Computed values

Within vdW-DF-cx, 3R-MoSe2 (space group R3m) (+1.2% biaxial strain in the (0001) plane) is found to have a computed energy band gap of 0.78 eV. Measurements on MoSe2 (3-layer polytype, R3m) find an optical gap of 1.51 eV (nanostructure, 2 layers, photoluminescence).
Within HSE06, K2SbO3F (space group I4mm) is found to have a computed energy band gap of 2.74 eV.
CdPb5S5Se (space group P3m1) (+1% uniaxial strain parallel to [0001]) was studied in HSE06, where its computed energy band gap equals 0.95 eV.
Within r2SCAN, ordered AlP0.5As0.25Sb0.25 (space group R3m) ((0001) biaxial strain, ε = -1.5%) is found to have a computed energy band gap of 0.28 eV.
SnTeHBr (space group R3m) was studied in HSE06+D3(BJ), where its computed energy band gap equals 0.00 eV.
Within HISS, InSBr (indium sulfide bromide) (space group Pmn2_1) is found to have a computed energy band gap of 3.17 eV.
Within r2SCAN, Mo2TaN (space group C2/m) is found to have a computed energy band gap of 0.00 eV.
Au3Ca2 (space group P-3m1) was studied in r²SCAN+SOC, where its computed energy band gap equals 0.00 eV.
wurtzite aluminum nitride (space group P6_3mc) (+1% uniaxial strain parallel to [0001]) was studied in DD-r²SCANH, where its computed energy band gap equals 6.54 eV. Experimentally, unstrained AlN (adamantine, P63mc) has a band gap of 6.2 eV (300 K).
Within HISS, AlRhCa (space group P-62m) is found to have a computed energy band gap of 0.00 eV.
Within HSE06, ordered Sc0.8Ga0.2N (space group I4/m) is found to have a computed energy band gap of 1.60 eV.
Within HSE06, AlTi2N (space group R-3m) is found to have a computed energy band gap of 0.00 eV. In experiments on AlTi2N (MAX phase, P63/mmc), the band gap is 0 eV (a metal, no gap).
Within r2SCAN, SnSi7 (space group P-4m2) is found to have a computed energy band gap of 0.45 eV.
Within HISS+SOC, BaO2 (barium peroxide) (space group I4_1/amd) (remark: doubtful: the run may have ended in a false, metastable or unconverged electronic or spin state) is found to have a computed energy band gap of 0.27 eV.
Within r²SCANh, ZnInScSe3 (space group Cmcm) ((010) biaxial strain, ε = +1%) is found to have a computed energy band gap of 1.93 eV.
Within HSE06, CdCN2 (cadmium cyanamide) (space group C2/m) is found to have a computed energy band gap of 3.44 eV.
Within HISS, ordered In0.5Ga0.5S0.5Te0.5 (space group P1) is found to have a computed energy band gap of 1.55 eV.
AgYSi (space group P6_3mc) (same cell size and shape as YAgGe) was studied in HSE06, where its computed energy band gap equals 0.00 eV.
AgCs5Cl4 (space group I4/mmm) was studied in r²SCAN+SOC, where its computed energy band gap equals 1.67 eV.
CoCeGe3 (space group I4mm) (+1% uniaxial strain parallel to [100]) was studied in HSE06, where its computed energy band gap equals 0.00 eV. In experiments on unstrained CoCeGe3 (BaNiSn3 type, I4mm), the band gap is 0 eV (a metal, no gap).
Pb2Ag2ScCa (space group P-3m1) was studied in HSE06, where its computed energy band gap equals 0.00 eV.
Within HSE06, Zn3PdNi2Rh3Al3 (space group Imm2) is found to have a computed energy band gap of 0.00 eV.
Within HSE12s, In5Ga (space group C2/m) is found to have a computed energy band gap of 0.00 eV.
Ba2MgCd3Ge4 (space group C222) (+0.5% biaxial strain in the (001) plane) was studied in r2SCAN, where its computed energy band gap equals 0.00 eV.